Simulation summary

CdZnSn2As4 [I-4] | MACE-MPA-0 (machine-learned potential) | mean atomic volume 28 Å^3/atom
CrFe4Pt [F-43m] | rVV10 (remark: doubtful) | mean atomic volume 13 Å^3/atom
hexagonal Ga2Pt3Sr [P6/mmm] | PET-OMAD-S (machine-learned potential) | mean atomic volume 18 Å^3/atom
tetragonal AlMoNi2 [P4/mmm] | BEEF-vdW | mean atomic volume 13 Å^3/atom
trigonal Pb2S2SnTe [P-3m1], +1.2% uniaxial deformation along [0001] | PET-OMAD-S (machine-learned potential) | mean atomic volume 27 Å^3/atom
trigonal BiKS2 [P-3m1] | LDA | mean atomic volume 26 Å^3/atom; vs measured: BiKS2 (R-3m): volume = 27.18 Å³/atom (293 K, diffraction)
cubic AsNi2 [Fm-3m] | GGA-PBEsol | mean atomic volume 13 Å^3/atom
rhombohedral S2Te [R-3m], +3.6% uniaxial deformation along [11-20] | LDA | mean atomic volume 24 Å^3/atom
tetragonal HfPd2Pt [I4/mmm] | GGA-PBEsol | mean atomic volume 16 Å^3/atom
triclinic Co4MgSe3Te2 [P1] | GGA-PBEsol | mean atomic volume 18 Å^3/atom
cubic Ag5Sr [F-43m], under 1 GPa pressure | HSE | mean atomic volume 21 Å^3/atom; vs measured: Ag5Sr (P6/mmm) at ambient pressure: volume = 21.47 Å³/atom (diffraction)
cubic MgSiZn [F-43m] | BEEF-vdW | mean atomic volume 19 Å^3/atom
D022 Al3Nb, -0.5% uniaxial deformation along [100] | PET-OMat-S (machine-learned potential) | mean atomic volume 16 Å^3/atom
GeNb2GaSb2 [P-4m2] | PET-OMat-S (machine-learned potential) | mean atomic volume 19 Å^3/atom
tetragonal Al2PdPt [P4/mmm] | HSE12s | mean atomic volume 14 Å^3/atom
monoclinic Cu2InO4Sc [C2/m] | PET-OMAD-S (machine-learned potential) | mean atomic volume 13 Å^3/atom
monoclinic Al4Ca2S7Se [Pm] | GGA-PBEsol | mean atomic volume 22 Å^3/atom
cubic N4Si3, +1.5% uniaxial deformation along [111] | GGA-PBEsol | mean atomic volume 8 Å^3/atom; vs measured: unstrained N4Si3 (P63/m): volume = 10.39 Å³/atom (200 K, diffraction)
AlB2N3 [I-4m2], at 12 GPa | optPBE-vdW | mean atomic volume 7 Å^3/atom
K4H2ClBr [P2/m], -1.5% biaxial strain in the (001) plane | GGA-PBEsol | mean atomic volume 27 Å^3/atom
cubic LiNbRhTl [F-43m] | r²SCAN | mean atomic volume 16 Å^3/atom
AlB2-type B2Ta [P6/mmm], -2% uniaxial deformation along [11-20] | GGA-PBEsol | mean atomic volume 9 Å^3/atom; vs measured: unstrained B2Ta (P6/mmm): volume = 8.90 Å³/atom (diffraction)
Ag2CaSnS4 [I-42m] | r²SCAN | mean atomic volume 26 Å^3/atom
trigonal Ge5S5SnTe [P3m1], (0001) biaxial strain, ε = -1.2% | rVV10 | mean atomic volume 25 Å^3/atom